First-principles data

When the indium gallium aluminum nitride InGa3Al2N6 [Cm] is calculated with PBE0@PBE, the calculated direct gap Eg,dir is 3.676 eV. We ran DFT (r2SCAN) on Ba2ScNbO6 [P4/mmm] (+1% uniaxial strain along [110], other dimensions held) and found that its mean nearest-neighbour distance is 2.179 Å, its shortest Nb–neighbor distance in the first coordination shell is 1.938 Å and its longest Nb–neighbour distance in the first coordination sphere is 2.068 Å. We ran DFT (PBE) on a nanosheet of tungsten titanium molybdenum sulfide WTiMoS6 (+1% uniaxial strain in its plane, at right angles to a shortest lattice vector, other dimensions held) and found that its E_vac − E_VBM is 6.1 eV. When Re2W2S7Se [P3m1] is calculated with DFT (PBE) (remark: doubtful: it includes the strain energy of another functional's geometry), the E_form is -0.5 eV atom⁻¹. When the scandium yttrium aluminum oxide ScYAl2O6 [I-42m] is calculated with DFT (PBEsol), the atomic volume is 10 A^3/atom. When Mg2SSe [P-4m2] (+3.6% biaxial strain in the (001) plane) is calculated with DFT-LDA, the strain-induced change in total energy is 7.128 meV atom⁻¹ and the average in-plane stress (σxx + σyy)/2 (tensile > 0) is 1.298 GPa. When hexagonal LiO [P63/mmc] is calculated with GW (G₀W₀@PBE) (remark: doubtful: the pseudopotential, basis or grid may have caused an error), the calculated direct gap Eg,dir is 5.323 eV. In the lab, it shows an optical gap of 3.0 eV (powder, 295 K, UV/Vis diffuse reflectance). We ran PBE+U on Ag2MnNiF7 [Imma] and found that its largest on-site spin moment is 3.890 Bohr magnetons. When B2AsSb [R3m] is calculated with DFT (PBE), the ρ_calc is 5.591 g/cm^3, the mean nearest-neighbour distance is 2.134 Å, the unit-cell edge length a is 3.577 Å, the unit-cell edge length c is 17.55 Å and the mean distance d_avg of the 4 nearest atoms from the B site is 2.193 Å. When the zinc aluminum hafnium oxide ZnAl2HfO6 [P-3m1] is calculated with PBE+D3(BJ), the effective mass of electrons is 1.56 mₑ. We ran DFT (PBEsol) on intermetallic LaCu2 [P6/mmm] (at 3 GPa) and found that its lowest Γ-point phonon frequency excluding acoustic modes (imaginary reported as negative) is 141.1 cm^-1. When the hafnium tin oxide Hf3SnO8 [I-42m] is calculated with DFT (PBEsol), the static dielectric constant κ is 74. As measured, Hf3SnO8 (alloy, Pbcn) has a static permittivity of 13 (dielectric measurement). We ran DFT (r2SCAN) on the zirconium sulfide ZrS2 [I4_1/amd] and found that its E_form is -1.7 eV atom⁻¹. As measured, ZrS2 (α, P-3m1) has a formation enthalpy of -577.39 kJ/mol, or -1.9948 eV/atom (298 K). When K3W4O12 [Im-3m] is calculated with DFT (PBE), the atomic volume is 13 A^3/atom. When CuInO2 [P3m1] (at 4 GPa) is calculated with DFT (PBEsol), the density of electronic states g(E) within roughly 0.2 eV on either side of the Fermi level is 0.434 states/eV per atom and the average band velocity magnitude at EF is 1.917 10⁵ m/s. When ZrTi3O8 [Pm] (-1% uniaxial strain along [100]) is calculated with DFT (PBEsol), the longest Zr–neighbour distance in the first coordination sphere is 2.140 Å and the average transverse strain is 0.222 %. When 2H-InAgO2 (-2% biaxial strain in the (0001) plane) is calculated with HSE06@PBE, the calculated direct gap Eg,dir is 2.312 eV. Measurements on unstrained InAgO2 (3-layer polytype, R-3m) find a smallest direct gap of 3.0 eV (powder, diffuse reflectance). We ran GW (G₀W₀@PBE) on cubic TiSrO3 (+2% uniaxial strain along [110]) and found that its calculated bandgap is 3.2 eV. Measurements on unstrained TiSrO3 (cubic perovskite, Pm-3m) find a band gap of 3.2 eV. We ran hybrid DFT (HSE06) on InScZnO4 [R3m] (-1.5% uniaxial strain along [1-100]) and found that its calculated direct gap Eg,dir is 3.465 eV. When the lanthanum yttrium titanium oxide La3YTi4O12 [Im-3m] is calculated with DFT-LDA (remark: doubtful: it includes the strain energy of another functional's geometry), the E_form is -3.6 eV atom⁻¹. When cubic Laves phase Pt2Na is calculated with PET-OMat-S (machine-learned potential), the shear modulus (VRH average) is 55.62 GPa, the Hill Young's modulus EH is 144.5 GPa, the elastic constant C11 is 178.1 GPa, the elastic constant C12 is 90.57 GPa, the elastic constant C44 is 65.30 GPa and the ν (Hill average) is 0.299. We ran revPBE on TlNiSb2 [P-4m2] and found that its density of electronic states g(E) within roughly 0.2 eV on either side of the Fermi level is 0.424 states/eV per atom and its average band velocity magnitude at EF is 4.389 10⁵ m/s. We ran DFT (PBE) on the potassium copper bismuth chloride K2CuBiCl6 [Fm-3m] and found that its effective mass of electrons is 0.38 mₑ. When the lead hafnium niobium oxide Pb2HfNbO6 [P4/mmm] (-1.5% biaxial strain in the (001) plane) is calculated with DFT (PBEsol), the density of electronic states g(E) within roughly 0.2 eV on either side of the Fermi level is 0.346 states/eV per atom and the average in-plane stress (σxx + σyy)/2 (tensile > 0) is -6.356 GPa.